compound & space group & case & theory & result & lab value \\
\hline
Hf3NbB8 & P6/mmm & - & PET-OMAD-S (machine-learned potential) & elastic stiffness c44 228.5 GPa; highest Γ-point phonon frequency of the simulation cell 770.4 cm⁻¹; excess enthalpy over a mechanical mixture of P6/mmm HfB2 and P6/mmm NbB2 -10.91 meV/atom; νH 0.157; longitudinal wave velocity of the polycrystalline aggregate 6.971 km s⁻¹; vt (polycrystal) 4.447 km s⁻¹ & - \\
hexagonal NiSe & P63/mmc & - & MACE-MPA-0 (machine-learned potential) & elastic stiffness c44 21.04 GPa; νH 0.408; longitudinal wave velocity of the polycrystalline aggregate 4.402 km s⁻¹; vt (polycrystal) 1.735 km s⁻¹; θD from the mean sound velocity 234.3 K & - \\
L12 ScPd3 & No. 221 & - & DFT (PBEsol) & elastic stiffness c44 96.68 GPa; νH 0.315; longitudinal wave velocity of the polycrystalline aggregate 5.174 km s⁻¹; vt (polycrystal) 2.690 km s⁻¹; θD from the mean sound velocity 360.8 K & - \\
WMoAgAl5 & No. 123 & - & PET-OMat-S (machine-learned potential) & elastic stiffness c44 85.90 GPa; νH 0.249; longitudinal wave velocity of the polycrystalline aggregate 6.110 km s⁻¹; vt (polycrystal) 3.532 km s⁻¹; θD from the mean sound velocity 467.1 K & - \\
wurtzite ZnS & No. 186 & - & PET-OMAD-S (machine-learned potential) & elastic stiffness c44 29.49 GPa; νH 0.299; longitudinal wave velocity of the polycrystalline aggregate 5.387 km s⁻¹; vt (polycrystal) 2.885 km s⁻¹; θD from the mean sound velocity 358.1 K & C44 28.6 GPa, Poisson's ratio 0.31 (single crystal); ZnS (phase not stated): Debye temperature 336 K; ZnS (sphalerite, F-43m): longitudinal speed of sound 5.31 km/s, transverse speed of sound 2.56 km/s (mean value for mineral) \\
Li2PdAl & No. 216 & - & DFT-LDA & elastic stiffness c44 57.51 GPa; νH 0.309; longitudinal wave velocity of the polycrystalline aggregate 5.297 km s⁻¹; vt (polycrystal) 2.787 km s⁻¹; θD from the mean sound velocity 391.3 K & - \\
TaHf2C3 & No. 164 & - & PET-OMat-S (machine-learned potential) & elastic stiffness c44 203.6 GPa; νH 0.207; longitudinal wave velocity of the polycrystalline aggregate 6.169 km s⁻¹; vt (polycrystal) 3.748 km s⁻¹; θD from the mean sound velocity 538.0 K & - \\
Pb2CdS3 & No. 164 & - & PET-OMAD-S (machine-learned potential) & elastic stiffness c44 32.34 GPa; νH 0.334; longitudinal wave velocity of the polycrystalline aggregate 3.566 km s⁻¹; vt (polycrystal) 1.782 km s⁻¹; θD from the mean sound velocity 207.6 K & - \\
InBSb2 & No. 115 & - & PET-OMAD-S (machine-learned potential) & elastic stiffness c44 42.13 GPa; νH 0.310; empirically predicted hardness HV 4.076 GPa; longitudinal wave velocity of the polycrystalline aggregate 4.015 km s⁻¹; vt (polycrystal) 2.108 km s⁻¹; θD from the mean sound velocity 239.3 K & - \\
B2PSb & No. 160 & +3% uniaxial strain along [0001] & DFT (PBEsol) & elastic stiffness c44 91.35 GPa; energy relative to the unstrained structure 12.04 meV/atom; σ_uniaxial (tensile > 0) 8.662 GPa; νH 0.151; longitudinal wave velocity of the polycrystalline aggregate 7.288 km s⁻¹; vt (polycrystal) 4.672 km s⁻¹ & - \\
In2BAsSb2 & No. 119 & - & PET-OMat-S (machine-learned potential) & elastic stiffness c44 34.51 GPa; νH 0.302; empirically predicted hardness HV 3.709 GPa; longitudinal wave velocity of the polycrystalline aggregate 3.930 km s⁻¹; vt (polycrystal) 2.093 km s⁻¹; θD from the mean sound velocity 230.4 K & - \\
InAlN2 & No. 122 & - & PET-OMAD-S (machine-learned potential) & elastic stiffness c44 107.6 GPa; νH 0.303; empirically predicted hardness HV 11.15 GPa; longitudinal wave velocity of the polycrystalline aggregate 6.866 km s⁻¹; vt (polycrystal) 3.653 km s⁻¹; θD from the mean sound velocity 520.3 K & - \\